First-principles data

Formula	Space group	Case	Functional	Remark	Result	expt.
NaIn$_{3}$Se$_{3}$	Pnnm	-	DFT-HSE06	-	calculated direct gap E$_{g}$^dir 1.34 eV	-
LaSiN$_{2}$	Cmce	-	DFT-r2SCAN	-	crystal density 5.92 g cm⁻³; energy above the lowest-energy combination of other phases 259 meV atom⁻¹; cohesive energy E$_{c}$ 5.79 eV/atom; Fermi-level density of states 0.17 per eV per atom	-
GaCrO4	C2/m	-	DFT-HSE06	-	calculated direct gap E$_{g}$^dir 3.11 eV	-
Re$_{5}$RuAl$_{7}$	P4/nmm	-	DFT-PBEsol	-	B$_{0}$ 219 GPa	-
Ca$_{3}$Ag$_{2}$	R$\bar{3}$	(10$\bar{1}$1) face	RPBE	-	RPBE E$_{ads}$(N$_{2}$, molecular) -0.83 eV	-
Cs$_{2}$Ti$_{3}$O$_{6}$	P$\bar{1}$	-	DFT-r2SCAN	-	magnetic moment 0.00 μB per atom	-
Ti$_{2}$PdHg	P4/nmm	-	DFT-r2SCAN	-	formation enthalpy -0.31 eV/atom	-
ordered BaSe$_{0.5}$S$_{0.5}$	R$\bar{3}$m	-	DFT-HSE06	-	volume per atom 34.7 Å³ per atom	-
Al$_{3}$Si	Pm$\bar{3}$m	(211) face	DFT-r2SCAN	-	specific surface energy 0.80 J/m²	-
La$_{2}$NiHfO$_{6}$	P2$_{1}$/c	-	r2SCAN+U+rVV10, without spin-orbit coupling, over all directions	-	conduction-band effective mass 16.66 m_0	-
K$_{2}$PbSnCl$_{6}$	P2$_{1}$/c	(210) face	r2SCAN+rVV10	-	specific surface energy 0.27 J/m²	-
MgNiIn$_{4}$Al$_{4}$F$_{30}$	P$\bar{1}$	-	r2SCAN+rVV10	-	volume per atom 11.7 Å³ per atom	-
Zn$_{16}$Sn$_{8}$Si$_{8}$BiP$_{31}$	P1	-	r2SCANh	-	magnetic moment 0.00 μB per atom	-
Sr$_{2}$NiSi$_{2}$	C2/m	-	DFT-r2SCAN	-	magnetic moment 0.00 μB per atom	-
Ni$_{13}$Ir$_{2}$O$_{16}$	R$\bar{3}$m	-	r2SCAN+U	-	G-modulus 86 GPa; Young's modulus E 226 GPa	-
HgW$_{4}$S$_{8}$	R$\bar{3}$m	-	DFT-r2SCAN	-	magnetic moment 0.00 μB per atom	-
Ni$_{4}$GeB	Pnma	(210) face, no spin	DFT-r2SCAN	-	E$_{vac}$ − E$_{F}$ 4.96 eV	-
Sr$_{2}$TaN$_{3}$	Cmcm	(001) face	DFT-r2SCAN	-	specific surface energy 1.14 J/m²	-
Pd$_{2}$IO$_{3}$F$_{3}$	P31m	-	a learned potential, on a structure that the potential relaxed and DFT didn't	-	MLIP-relaxed volume (no DFT relaxation) 13.22 Å³ per atom; MLIP formation energy (MLIP-relaxed structure, no DFT relaxation) -0.755 eV/atom; ML-potential decomposition energy (negative if stable, structure relaxed by the potential and not by DFT) 176 meV atom⁻¹	-
Ti3O	P63/mmc	(20-21) surface	DFT-r2SCAN	-	specific surface energy 2.11 J/m²	-
Mn$_{3}$In$_{3}$TiSbO$_{12}$	P2$_{1}$3	-	r2SCAN+U	-	volume per atom 12.3 Å³ per atom	-
ZnInGaO4	P2/m	-	r2SCAN+rVV10	-	G-modulus 63 GPa; Young's modulus E 169 GPa	-
CsInO2	R-3m	(10-11) surface, another cut	DFT-r2SCAN	may be polar	specific surface energy 0.76 J/m²	-
Pd$_{4}$SnSb$_{3}$	Imm2	-	DFT-r2SCAN	-	volume per atom 20.4 Å³ per atom	-
2H-carborundum	-	-	an optimally tuned hybrid	-	calculated band-gap energy 3.48 eV	band gap = 3.33 eV (2H, indirect)
beta-stannous selenide	Cmcm	Sb at the Se position (SbSe)	the study of a defect (r2SCAN+rVV10, against HSE06's band edges)	-	ΔE$_{f}$ of the defect at midgap under optimal growth conditions for its formation 0.70 eV	-
TiPd$_{4}$Zn$_{3}$	I4/mmm	-	DFT-r2SCAN	-	magnetic moment 0.00 μB per atom	-
Tl$_{2}$HgCdInTa$_{3}$O$_{14}$	C2/m	-	DD-RSH-CAM with spin-orbit coupling	-	calculated DD-RSH-CAM E$_{g}$(min. direct) − E$_{g}$(fundamental) 0.02 eV	-
magnesium thioaluminate (MgAl$_{2}$S$_{4}$)	R$\bar{3}$m	-	r2SCAN+rVV10	-	volume per atom 20.5 Å³ per atom	MgAl2S4 (Pnma): volume = 19.10 Å³/atom (diffraction)
Hf$_{2}$IrPdSnAs	R3m	(02$\bar{2}$1) face	DFT-r2SCAN	may be polar	specific surface energy 1.91 J/m²	-
Hf$_{6}$Cd$_{4}$Tl$_{2}$N$_{3}$	P$\bar{3}$m1	-	DFT-r2SCAN	-	crystal density 11.94 g cm⁻³; energy above the lowest-energy combination of other phases 21 meV atom⁻¹; cohesive energy E$_{c}$ 4.88 eV/atom; Fermi-level density of states 0.33 per eV per atom	-
IrSi$_{2}$	Fm$\bar{3}$m	-	DFT-r2SCAN	-	G-modulus 28 GPa; Young's modulus E 81 GPa	-